DFT results

Within DFT (r2SCAN), rhombohedral NbMg (R-3m) is found to have an average volume per atom of 19.2 Å^3/atom.

ZrB3 (Pmma) was studied in DFT (r2SCAN), where its ΔE_f equals -0.74 eV per atom.

MgCoAlGeO6 (R-3) was studied in DFT (r2SCAN), where its average volume per atom equals 9.0 Å^3/atom.

ZrZnBi2 (P2/m) was studied in r2SCAN+rVV10, where its total magnetic moment per atom equals 0.00 Bohr magnetons per atom.

tetragonal HgAg₅Ti (P4mm) was studied in DFT (r2SCAN) (remark: the magnetic order is undecided), where its maximum local magnetic moment equals 1.10 μ_B, its saturation magnetisation μ_0M_s equals 0.09 T, its absolute DOS spin polarization at E_F equals 14 % and its lowest energy among non-FM spin configurations, referenced to FM equals -1 meV per magnetic atom.

Within DFT (r2SCAN), Zn7Be7Se10S4 (Cc) is found to have a K_0 of 76 GPa.

perovskite scandium chromite was studied in DFT (r2SCAN), where its maximum local magnetic moment equals 2.32 μ_B, its saturation magnetisation μ_0M_s equals 0.00 T and its lowest energy among non-FM spin configurations, referenced to FM equals -22 meV per magnetic atom. Experimentally, it has an ordered moment of 2.7 μB (for Cr, 1.5 K, neutron powder diffraction).

Within DFT (r2SCAN), triclinic Ta₃GaN₆ (P1) is found to have a theoretical band gap of 1.51 eV.

Sc2BiTe (Pbcm) was studied in DFT (r2SCAN), where its average volume per atom equals 26.8 Å^3/atom.

Within r2SCAN+rVV10, orthorhombic BiNi₂Fe (Pmna) is found to have a maximum local magnetic moment of 3.13 μ_B, a saturation magnetisation μ_0M_s of 0.70 T and a lowest energy among non-FM spin configurations, referenced to FM of 20 meV per magnetic atom.

La2Si2Sb (R-3m) was studied in DFT (r2SCAN), where its ΔE_f equals -0.96 eV per atom.

LaScHfO5 (Pnma) was studied in PET-MAD, harmonic, on a structure that the potential relaxed and DFT didn't, where its lowest zone-center optical phonon frequency (MLIP, imaginary shown as negative) equals 49 cm^-1, its ω_max(Γ) (MLIP, no LO-TO splitting) equals 728 cm^-1, its minimum phonon frequency over cell-doubling q-points with a machine-learned interatomic potential (negative values denote imaginary frequencies) equals 38 cm^-1, its imaginary soft-mode frequency from an ML potential (most negative value, 0 if none) equals 0 cm^-1, its highest phonon wavenumber calculated with a machine-learning force field equals 743 cm^-1 and its MLIP-predicted mean phonon wavenumber equals 330 cm^-1.

Within r2SCAN+U, SrFe2SiO5 (P63) is found to have a total magnetic moment per atom of 0.00 Bohr magnetons per atom.

Within r2SCAN+rVV10, orthorhombic MoVTiSe₅ (Pmn2₁) is found to have a total magnetic moment per atom of 0.00 Bohr magnetons per atom.

Within r2SCAN+rVV10, monoclinic HfPdBi₂O₆ (P2₁/c) is found to have a ΔE_f of -1.94 eV per atom.

monoclinic Cu₄Li₂₂O₁₃ (C2/m) was studied in hybrid DFT (HSE06), where its theoretical smallest direct gap equals 3.30 eV.